| Formula | Symmetry | Method | Remark | Result | experiment |
|---|---|---|---|---|---|
| PmSmO2Cl2 | P4mm, #99 | HSE06 hybrid DFT | 4f levels left out | calculated least direct gap 6.16 eV | - |
| BaCaMgBi2 | Cmc21 | GW (G₀W₀@r2SCAN) | - | calculated least direct gap 1.20 eV; quasiparticle weight at valence top 0.77; quasiparticle weight at conduction bottom 0.77; calculated band gap with spin-orbit coupling 0.54 eV; calculated least direct gap with spin-orbit coupling 0.86 eV | - |
| Fr2VAs2 | Ibam, #72 | HSE06 hybrid DFT | - | calculated least direct gap 0.87 eV; calculated band gap with spin-orbit coupling 0.90 eV | - |
| Ba3ZrRu2O9 | P63/mmc, #194 | HSE06 hybrid DFT | - | calculated least direct gap 1.43 eV | - |
| C7H5ON | P-1 | HSE06 hybrid DFT | - | calculated least direct gap 4.13 eV; calculated band gap with spin-orbit coupling 4.06 eV | - |
| Li2RuO3 | C2/c, #15 | r2SCAN meta-GGA | - | calculated least direct gap 0.12 eV | Li2RuO3 (monoclinic dimerized honeycomb (valence bond crystal), P21/m): band gap 0.11 eV (single crystal, 300 K, infrared reflectance with Tauc-Lorentz fit) |
| BaPbMnSe3 | Cmcm, #63 | HSE06 hybrid DFT | - | calculated least direct gap 2.20 eV; calculated band gap with spin-orbit coupling 1.88 eV | - |
| type-II clathrate Si | - | HSE06 hybrid DFT | - | calculated least direct gap 1.98 eV; calculated band gap with spin-orbit coupling 1.97 eV | Si (diamond structure, Fd-3m): band gap 1.11 eV; Si (diamond, Fd-3m): smallest direct gap 3.4 eV (approximate) |
| Cs2AuH5 | I4mm, #107 | r2SCAN meta-GGA | - | calculated least direct gap 1.67 eV; calculated band gap with spin-orbit coupling 1.69 eV | - |
| K3Ca2NpSe6 | C2/m | HSE06 hybrid DFT | - | calculated least direct gap 1.47 eV | - |
| Rb2NaTmCl6 | Fm-3m, #225 | GW (G₀W₀@r2SCAN) | 4f levels left out | calculated least direct gap 8.33 eV; quasiparticle weight at valence top 0.81; quasiparticle weight at conduction bottom 0.87 | - |
| Ra3CdGe2O8 | P-3m1, #164 | HSE06 hybrid DFT | - | calculated least direct gap 4.56 eV; calculated band gap with spin-orbit coupling 4.39 eV; calculated least direct gap with spin-orbit coupling 4.47 eV | - |